Lu3Co2Zn (#123) was studied in LDA+U, where its density of states N(E) averaged over approximately EF ± 0.2 eV equals 0.691 states/eV per atom and its highest spin magnetic moment among all atomic sites equals 0.003 Bohr magnetons.
Within rVV10, C7H5NS5 (#2) (-1.5% axial strain in the [100] direction) (remark: doubtful) is found to have a harmonic mean of the directional hole effective masses of 1.622 m₀.
PuNi5 (#191) was studied in DFT (PBEsol), where its cell volume per atom equals 13.0 A^3/atom. Experimentally, it has a volume of 13.62 Å³/atom (diffraction).
Within PET-OMat-S+D3(BJ) (machine-learned potential), hexagonal Y2O3 (#164) (-3% axial strain in the [11-20] direction) is found to have a cell volume per atom of 13.5 A^3/atom. When unstrained Y2O3 (Ia-3) is measured, the volume is 15.07 Å³/atom (298 K, diffraction).
Within DFT (PBEsol), CdHgZn4Se6 (#156) is found to have a bulk modulus of 59 GPa.
ZrTaSi (#189) was studied in SevenNet-l3i5 (machine-learned potential), where its elastic modulus C44 equals 54.62 GPa, its Hill-averaged Poisson ratio equals 0.363, its isotropic aggregate VP equals 4.828 km/s, its transverse elastic wave velocity in the polycrystal equals 2.237 km/s and its Debye temperature ΘD from the average sound velocity equals 286.0 K.
W3Si4C7 (#160) (at p = 7.5 GPa) was studied in DFT (r2SCAN), where its density of states N(E) averaged over approximately EF ± 0.4 eV equals 0.304 states/eV per atom.
Mg2SnCdSe4 (#12) was studied in DFT (r2SCAN), where its formation energy equals -0.96 eV/atom.
Within hybrid DFT (HSE06), ScCrW4 (#8) (at p = 3 GPa) is found to have a calculated electronic band gap of 0.00 eV.
Within DFT (r2SCAN), Ba2Ca2Zn2AsPBi2 (#8) (in the Ba2Ca2Cd2AsPBi2 lattice) is found to have a calculated electronic band gap of 0.49 eV.
Within v2-sregTM, NaAlSiSe4 (#82) (in the AgAlSiSe4 lattice) is found to have an electron band mass of 0.72 m₀.
Within hybrid DFT (HSE06), In2Al3N4P (I-4m2) is found to have a calculated electronic band gap of 0.00 eV.